Simulation summary

lead metaniobate [C2/m, #12]; SevenNet-l3i5 (machine-learned potential); volume 15.5 Å³/atom; vs lab value: PbNb2O6 (R3m): volume = 13.62 Å³/atom (diffraction)
Al3Ru2 [P-3m1]; r²SCAN; volume 15.3 Å³/atom
Zr2CO [R-3m, #166], -0.5% uniaxial strain along [0001]; HISS+SOC; volume 12.4 Å³/atom
ordered Ti3Ge0.5Si0.5 [P-6m2, #187]; GGA-PBEsol; volume 15.3 Å³/atom
NbRh2 [Fd-3m]; HSE06; volume 15.2 Å³/atom
SrCa4Bi2O2 [Pmm2, #25]; mBEEF; volume 25.7 Å³/atom
fluorite-type nickel disilicide, -2.25% biaxial strain in the (110) plane; r²SCAN; volume 12.7 Å³/atom; vs lab value: unstrained NiSi2 (Fm-3m): volume = 13.17 Å³/atom (diffraction)
sodium magnesium phosphate [I-4, #82], at 20 GPa; HSE06; volume 11.1 Å³/atom; vs lab value: NaMgPO4 (P212121) at ambient pressure: volume = 10.93 Å³/atom (diffraction)